formula, symmetry, case, method, remark, result, measured
ordered Cd0.2Hg0.8Se0.2Te0.8, R3m, -, hybrid DFT (HSE06), -, mean atomic volume 34.1 Å3/atom, -
Ca1 Se3 Sn2, P-3m1, -, DFT (PBEsol), -, calculated smallest valence-to-conduction band gap at the same k-point 0.173 eV, -
Ni1 Ru1 W2, P4/mmm, -, revTPSS, -, mean atomic volume 13.6 Å3/atom, -
Cd3In2O6, R3m, -, DFT (r2SCAN), -, formation energy from the elements -1.44 eV/atom, -
BeCd3Te3Se, R3m, -, DFT (PBEsol), doubtful, mean electronic dielectric constant ε∞ 8.424; n∞ (orientational average) 2.902, -
Cu1 Hf2 Nb2, I4/mmm, -, OFR2, -, average DOS within approximately ±0.2 eV of the Fermi level 0.949 states/eV per atom, -
Ag1 Cu2 Ni2 Pd1, Cmmm, -, DFT (PBEsol), -, magnetic moment 0.14 μ_B/atom, -
In1 Li5 O4, P2/m, -, DFT (r2SCAN), -, mean atomic volume 9.1 Å3/atom, -
Li2SnF6, P-31m, -, HSE06+BSE, -, exciton binding energy (lowest direct state) 2.443 eV; lowest bright exciton energy 5.743 eV; refractive index at 589 nm including excitonic effects 1.536, -
Li1 Na1 O4 Si1 Sr1, I-4, -, DFT (LDA), -, Hill-averaged shear modulus GH 51.10 GPa; VRH Young's modulus 131.0 GPa; Γ-point frequency of the computational cell's topmost phonon branch 867.8 cm^-1; excess enthalpy over a mechanical mixture of I-42m Li2SrSiO4 and I-42m Na2SrSiO4 -17.29 meV atom⁻¹; Poisson's ratio from the Hill-averaged bulk and shear moduli 0.282; longitudinal wave speed cL in a polycrystal 6.643 km s⁻¹, -
Ga3 In3 P4 Sb2, P3m1, +3% shear deformation between [11-20] and [1-100], DFT (PBEsol), -, strain energy Es 2.525 meV atom⁻¹; σ_shear 1.057 GPa, -
As1 Cl2 F1, Cm, -, HSE06+D3(BJ), doubtful: it relaxed to a cell whose proportions differ from the given one's by over 8%, lowest zone-center optical phonon frequency (negative if imaginary) 56.03 cm^-1, -
As4 Hf1 Pt4 Ti2, I-42m, -, PET-MAD-S 1.6 (machine-learned potential), -, Hill-averaged shear modulus GH 37.68 GPa; VRH Young's modulus 103.1 GPa; C11 161.7 GPa; C12 118.1 GPa; C13 114.5 GPa; C33 155.3 GPa, -
NiGe (nickel germanide), P4/nmm, -4.5% (110) biaxial strain, SCAN+rVV10, -, mean atomic volume 11.9 Å3/atom, unstrained NiGe (Pnma): volume = 13.40 Å³/atom (diffraction)
NaBaAgSnTeS3, P1, -, DFT (PBEsol), -, formation energy from the elements -0.91 eV/atom, -
ordered Ge0.125Si0.875, Cm, -, PET-OMat-S (machine-learned potential), -, mean atomic volume 20.8 Å3/atom, -